Computed values

formula & space group & case & observed & functional & remark & result \\
\hline
MgErRbCl$_{6}$ & P312, No. 149 & - & - & HSE06 & 4f levels left out & calculated energy gap 6.86 eV \\
VHfTe & P4/nmm, No. 129 & - & - & r²SCAN & - & G 31 GPa; Young's modulus 75 GPa \\
Mg$_{3}$Sc$_{2}$N & P$\bar{3}$m1, No. 164 & - & - & r²SCAN & - & volume per atom 19.4 Å³ per atom \\
Be$_{2}$GeO$_{4}$(210) & Pnma, No. 62 & - & - & r²SCAN & - & ionization potential (IP) 7.80 eV \\
ZnAg$_{2}$GeS$_{4}$ & P$\bar{4}$2m, No. 111 & temperature: 900, bands: hse06, carriers: holes, doping: 19 & - & strained cells' stresses (r2SCAN) & - & input longitudinal modulus for the AMSET calculation 93 GPa \\
ZnInON & Pca21 & - & - & r²SCAN & - & G 47 GPa; Young's modulus 127 GPa \\
Ta$_{2}$AgKSi$_{4}$O$_{14}$ & P2$_{1}$, No. 4 & - & - & r²SCAN & - & density 4.64 g/cm³; energy above the convex hull of competing phases 14 meV per atom; cohesive energy per atom 6.37 eV atom⁻¹ \\
Zr$_{6}$ZnS$_{4}$ & Cmcm, No. 63 & - & - & r²SCAN & - & bulk elastic modulus 126 GPa \\
PbAc$_{2}$Se & P4/mmm, No. 123 & - & - & isotropic Eliashberg theory in r2SCAN & - & T$_{c}$ obtained from the isotropic Eliashberg equations with the r²SCAN functional 0.0 K \\
Zn$_{6}$Cu$_{5}$Pd(12$\bar{3}$4) & P$\bar{3}$m1, No. 164 & - & - & r²SCAN & - & E$_{surf}$ 1.44 J m⁻² \\
Ni$_{4}$SiB & P2$_{1}$/m, No. 11 & - & - & r²SCAN & - & bulk elastic modulus 228 GPa \\
Ga$_{2}$Te$_{5}$ & P4/nnc, No. 126 & temperature: 600, bands: hse06, carriers: holes, doping: 19 & - & AMSET without the carriers' screening of phonons (r2SCAN's bands fitted to HSE06's, with spin-orbit coupling) & - & hole mobility at 600 K (AMSET) 17 cm2/V·s; hole mobility μ$_{h}$ at 600 K along the second-highest-mobility axis (AMSET) 21 cm2/V·s; Fröhlich scattering fraction for holes in the impurity-free crystal at 600 K 89 %; polar optical phonon scattering rate of holes in the pure crystal at 600 K 154.5 per ps; AMSET-calculated mobility at 600 K for a hole concentration of 10¹⁹ cm⁻³ 15 cm2/V·s; σ (p = 10¹⁹ cm⁻³, 600 K, AMSET) 24 S/cm \\
Ag4MoO5 & I-4 & - & - & r2SCAN+U & - & density 6.04 g/cm³; energy above the convex hull of competing phases 33 meV per atom \\
γ-AlLiO$_{2}$ & - & - & thermal conductivity 13.5 W/(m K) (300 K, experimental value quoted from Ortiz et al.) & r²SCAN & - & lattice thermal conductivity along the a axis at 300 K from the Boltzmann transport equation with r2SCAN 16.97 W/(m·K); lattice thermal cond. κ$_{latt}$ ∥ b (T = 300 K, r2SCAN, Boltzmann eq.) 16.97 W/(m·K); c-axis lattice thermal conductivity at 300 K from the Boltzmann transport equation with r2SCAN 21.31 W/(m·K); r2SCAN BTE mean free path Λ$_{50}$ at 50% thermal conductivity accumulation at 300 K 73.3 nm; isotopically pure average lattice thermal conductivity at 300 K (r2SCAN, BTE) 18.59 W/(m·K); Γ$_{4ph}$/Γ$_{total}$ of heat-carrying phonons at 300 K (r2SCAN, BTE) 5.0 % \\
Mo$_{5}$SnO$_{8}$ & P2$_{1}$/c, No. 14 & - & - & HSE06 & - & calculated energy gap 0.39 eV \\
Sc$_{2}$Ba$_{2}$O$_{5}$ & Pbam, No. 55 & - & - & derived from first-order quasi-harmonic phonons in HSE06 (with r2SCAN's k-mesh correction) & - & HSE06 thermoelastic relaxation strength Δ at 300 K 16.21 parts per thousand \\
AuAgK$_{2}$ & Cmcm, No. 63 & - & - & r2SCAN+rVV10 & - & density 5.45 g/cm³; energy above the convex hull of competing phases 18 meV per atom; cohesive energy per atom 2.33 eV atom⁻¹; density of states at the Fermi energy 0.20 per eV per atom \\
hexagonal GeSb$_{2}$Te$_{4}$ & R$\bar{3}$m, No. 166 & - & - & rev-vdW-DF2 & - & net magnetization 0.00 Bohr magnetons per atom \\
CrHfSbO6 & P42nm & - & - & r2SCAN+U & - & max. atomic moment 2.46 Bohr magnetons; magnetization 0.00 T; magnetic energy difference ΔE = E$_{other}$ − E$_{FM}$ (lowest-energy other order) -2 meV per magnetic atom \\
AlFe$_{5}$VSi$_{3}$ & R3m, No. 160 & - & - & r²SCAN & - & calculated energy gap 0.50 eV \\
Cu$_{4}$Pd$_{5}$Sm & Cmmm, No. 65 & - & - & r²SCAN & - & ρ$_{ph}$(300 K) along the best-conducting direction (r2SCAN) 9.97 μΩ·cm; r2SCAN electrical resistivity anisotropy ratio (max/min) 1.19; electrical resistivity due to phonon scattering at 77 K, calculated with Ziman's formula and the r2SCAN functional 2.02 μΩ·cm; temperature coefficient of the phonon-limited resistivity at 300 K in r2SCAN 0.353 % per K; Drude mean free time of electrons at 300 K from the r2SCAN functional 32.0 fs; unscreened plasma frequency ω$_{p}$ from the r²SCAN functional 3.71 eV \\
Os$_{5}$Zr$_{4}$Sc(501) & P4/m, No. 83 & - & - & r²SCAN & - & E$_{surf}$ 2.82 J m⁻² \\
B$_{3}$O$_{2}$F$_{5}$ & Cc, No. 9 & - & - & r²SCAN & - & formation energy -2.85 eV atom⁻¹ \\
Al$_{2}$CoCu$_{3}$O$_{6}$ & C2/m, No. 12 & - & - & r²SCAN & - & net magnetization 0.00 Bohr magnetons per atom \\
AlGaCu$_{2}$Te$_{4}$ & I$\bar{4}$, No. 82 & - & - & r2SCAN+rVV10 & - & formation energy -0.36 eV atom⁻¹ \\
GaZn$_{2}$Cu$_{3}$ & P3m1, No. 156 & - & - & r²SCAN & - & root mean square Fermi velocity 9.26 10⁵ m/s; a-axis plasma frequency 4.00 eV; ω$_{p}$,b 4.00 eV; c-axis plasma frequency 4.53 eV \\
RbNaAl$_{2}$C$_{4}$N$_{8}$ & P2$_{1}$2$_{1}$2, No. 18 & temperature: 300 & - & Boltzmann equation in r2SCAN & - & mean phonon Γ/ω (r2SCAN, 300 K) 3.8 %; r2SCAN coherence fraction κ$_{C}$/(κ$_{P}$ + κ$_{C}$) at 300 K 60 % \\
SnTiO$_{3}$ & I4, No. 79 & - & - & r²SCAN & - & density 4.88 g/cm³; cohesive energy per atom 5.81 eV atom⁻¹ \\
MgNbB4 & P6/mmm & - & - & r²SCAN & - & formation energy -0.51 eV atom⁻¹ \\
AgScV2Te4 & P21/m & temperature: 300 & - & Boltzmann equation in r2SCAN & without scattering by spins & isotropic average of the lattice thermal conductivity tensor at 300 K (Boltzmann transport, r2SCAN meta-GGA) 0.74 W/(m·K); lattice contribution to the thermal conductivity along the least conducting axis at 300 K, calculated by solving the BTE with the r²SCAN functional 0.52 W/(m·K); max/min LTC anisotropy at 300 K (DFT-r2SCAN + BTE) 1.75 \\
SnHgAg$_{2}$Te$_{4}$ & I$\bar{4}$, No. 82 & - & - & r2SCAN+rVV10 & - & bulk elastic modulus 44 GPa \\
InSeCl & Pnnm, No. 58 & - & - & HSE06+D3 & - & formation energy -0.92 eV atom⁻¹ \\